Computed values

[DFT-LDA] AlB2 (space group P6/mmm) (remark: without LO-TO splitting): highest optical phonon frequency at Γ = 1008 cm-1; vs experiment: highest zone-centre phonon = 980 cm⁻¹ (hexagonal AlB2-type, Raman scattering)
[r²SCAN+D3(BJ)] zirconium ditelluride (space group R-3m), (0001) biaxial strain, ε∥ = +1%, ε⊥ = 0 (remark: without LO-TO splitting): highest optical phonon frequency at Γ = 211 cm-1
[MACE-MPA-0 (machine-learned potential)] InTi3B4 (space group Pmmm): lowest optical phonon frequency at Γ (imaginary shown as negative) = 134.5 cm-1
[HSE12] tricopper silicide (space group I4/mmm): density of states within about 0.2 eV of the Fermi energy = 0.176 states/eV per atom, Fermi velocity averaged over the Fermi surface = 11.26 10⁵ m/s